Calculated properties

Within the RPA on the bulk modulus (on r2SCAN's orbitals), titanium tantalum silicide (TiTaSi) (No. 69) is found to have a bulk modulus K calculated within the RPA of 182 GPa.
B3 beryllium telluride (start: r²SCAN) was studied in GW (G0W0 from r2SCAN), where its calculated VBM–CBM gap equals 3.23 eV. In the lab, it shows a band gap of 2.8 eV (indirect).
CuMnTeO6 (No. 7) was studied in r2SCAN+U, where its formation energy per atom equals -1.28 eV per atom.
Within r2SCAN, the (21-31) facet of strontium calcium rhodium oxide (Sr3CaRhO6) (No. 167) is found to have a surface formation energy of 1.24 J/m².
barium zinc fluoride (Ba2ZnF6) (No. 139) was studied in HSE06, where its calculated VBM–CBM gap equals 7.34 eV.
yttrium cobalt boride (Y2Co5B4) (No. 69) was studied in r2SCAN, where its atomic volume equals 11.2 Å^3/atom.
Within r2SCAN+DMFT at 600 K with a fixed double counting, beta-manganese monoboride (double counting: fixed, bands: r2scan, kelvin: 600) is found to have a smaller of the magnetic-ion shares of the valence and conduction band edge states in DMFT, taken as 0 when no gap exists or a wide band sets it of 0.00 %.
FeCrTeO6 (No. 102) was studied in HSE06, where its calculated VBM–CBM gap equals 2.85 eV.
Within r2SCAN, copper nickel selenide (Cu4NiSe4) (No. 121) is found to have a density of 6.20 g/cm^3, a signed distance to the hull of all other phases (positive above) of 48 meV atom⁻¹, an energy of cohesion of 3.56 eV per atom and a density of states at the Fermi level of 0.59 per eV per atom.
Within the RPA on formation and cohesion (on r2SCAN's orbitals), the Ti-Pd-Pt compound TiPd3Pt4 (No. 139) (remark: from hcp Ti) is found to have a RPA energy of formation ΔE_f of -0.48 eV per atom.
the Mn-Co compound Mn5Co (No. 65) was studied in r2SCAN, where its compression modulus equals 94 GPa.
Within r2SCAN, the (001) surface of MnGaAl (Amm2) is found to have a surface formation energy of 1.37 J/m².
Within HSE06, Li2MgGeO4 (lithium magnesium germanate) (No. 31) is found to have a calculated smallest direct band-gap energy E_g,dir of 5.85 eV and a calculated SOC-corrected band gap of 5.84 eV. Measurements on it find a band gap of 5.47 eV (orthorhombic Pmn2_1, powder, 300 K, diffuse reflectance spectroscopy).
Ba2Ca2P2O (I4/mmm) was studied in r2SCAN+rVV10, where its formation energy per atom equals -1.94 eV per atom.
The (112) facet of holmium platinum silicide (HoPt5Si) (No. 123) was studied in r2SCAN, where its surface formation energy equals 1.78 J/m².
the Ti-Nb-Al compound Ti3NbAl2 (No. 164) was studied in r2SCAN+DMFT at 600 K with a fixed double counting, where its smaller of the magnetic-ion shares of the valence and conduction band edge states in DMFT, taken as 0 when no gap exists or a wide band sets it equals 0.00 %.
Within PBEsol, the Ti-Ni-Zn compound Ti2Ni3Zn (No. 164) is found to have a magnetic moment of 0.00 μ_B/atom.
Within r2SCAN, the Fe-Ir compound FeIr7 (No. 225) is found to have a density of 20.73 g/cm^3, a signed distance to the hull of all other phases (positive above) of -18 meV atom⁻¹, an energy of cohesion of 6.89 eV per atom and a density of states at the Fermi level of 0.73 per eV per atom.
Within r2SCAN+U, barium yttrium nickel oxide (BaY2NiO5) (No. 71) is found to have an atomic volume of 13.7 Å^3/atom. As measured, it has a volume of 13.65 Å³/atom (diffraction).
Within r2SCAN, the (100) surface of rock-salt SrO (Fm-3m) is found to have a surface formation energy of 0.62 J/m².
Ca2InSbN4 (No. 31) was studied in r2SCAN, where its atomic volume equals 16.6 Å^3/atom.
Cu2GaBS4 (No. 121) was studied in r2SCAN+rVV10, where its shear modulus μ equals 49 GPa and its tensile modulus equals 127 GPa.
Ba3(AsO4)2 (barium arsenate) (No. 166) was studied in r2SCAN+rVV10, where its density equals 5.67 g/cm^3, its signed distance to the hull of all other phases (positive above) equals -184 meV atom⁻¹ and its energy of cohesion equals 5.33 eV per atom. As measured, it has a density of 5.6 g/cm³ (trigonal).
Ag2HgGeSe4 (No. 82) was studied in HSE06, where its calculated smallest direct band-gap energy E_g,dir equals 0.81 eV and its calculated SOC-corrected band gap equals 0.71 eV.